According to MACE-MPA-0+D3(BJ) (machine-learned potential), BaCa2NSb (P4/mmm) has an average volume per atom of 25.8 Å3/atom.
According to PBE+U+D3(BJ), a (100) slab of CuInF4 (C2/m) (film thickness 3.4 Å) (remark: doubtful) has a WF of 5.80 eV.
According to rev-vdW-DF2, a two-dimensional structure of ordered MoS1.5Te0.5 (Cm) (2 layers thick) (remark: doubtful) has an ionization energy of 5.89 eV.
At the rVV10 level, SnBiSbTe4 (C2/m) shows a computed largest eigenvalue gap in the neighborhood of the Fermi level of 0.216 eV and a computed energy gap between occupied and unoccupied states of 0.216 eV.
According to PET-OMAD-S (machine-learned potential), ordered Cd0.25Hg0.25Zn0.5S (P3m1) has a bulk elastic modulus of 65 GPa.
According to DFT-LDA, a (11-20) slab of wurtzite cadmium monosulfide (film thickness 10.5 Å) has a CBM depth below vacuum of 4.40 eV. When CdS (P63mc) is measured, the electron affinity is 4.5 eV (n-type).
According to r2SCAN+D3(BJ), a two-dimensional structure of berndtite (stannic sulfide) (P-3m1) (3 layers thick) has an ionization energy of 6.98 eV. Experiment gives SnS2 (P-3m1) an ionisation energy of 6.44 eV (single crystal, 300 K, slight surface contamination, possible band bending, XPS).
At the GGA-PBE level, the (001) surface of CrB-type SrSi (Cmcm) (8.1 Å film) shows a γ_surf of 0.65 J/m2.
According to GGA-PBEsol, the (110) surface of tetragonal WSi2 (I4/mmm) (13.6 Å film) has a WF of 4.41 eV. Experiment gives WSi2 (I4/mmm) a work function of 4.7 eV (approximate mid-value of reported values).
According to GGA-PBE, a neutral O vacancy (4-fold site) in Hf3TiO8 (I-42m) (24-atom cell, from the pure elements) has a defect formation energy of 5.62 eV.
According to PBEsol+D3, a neutral Si vacancy (site 2 of 2) in GeSi5N8 (I-4) (28-atom cell, from the pure elements) (remark: doubtful: it includes the strain energy of another functional's geometry) has a defect formation energy of 10.37 eV.
According to rSCAN, CsGa3 (I-4m2) has a computed band gap of 0.17 eV.
According to r²SCAN, BaZrO3 (barium zirconium oxide) (I4/mcm) has a computed largest eigenvalue gap in the neighborhood of the Fermi level of 3.731 eV and a computed energy gap between occupied and unoccupied states of 3.731 eV. In the lab, BaZrO3 (cubic perovskite, Pm-3m) shows a band gap of 4.74 eV (UV-visible transmittance).
At the SCAN level, As incorporated on the Si sublattice (site 1 of 3) in ordered Sn0.5Ge0.125Si0.375 (Pmm2) (16.7% As-doped) shows a computed energy gap between occupied and unoccupied states of 0.000 eV.
According to optB86b-vdW, a (100) slab of PdSeS (Pca21) (film thickness 11.4 Å) (remark: doubtful: it includes the strain energy of another functional's geometry) has a γ_surf of 0.92 J/m2.
According to r²SCAN, Rb2SbCl6 (Fm-3m) has a mean density of states in a window of roughly ±0.2 eV centred on E_F of 0.388 states/eV per atom.